Bi1 K1 Sn1 [P6_3mc, No. 186] by DFT (LDA) → bulk modulus 24 GPa
Al1 Ga2 N3 [P3m1, No. 156], +2% biaxial strain in the (0001) plane, other dimensions held by B3LYP → calculated smallest direct gap 3.832 eV; vs experiment: Al1 Ga2 N3 (alloy, P63mc): band gap 4.09 eV (film, photoluminescence peak)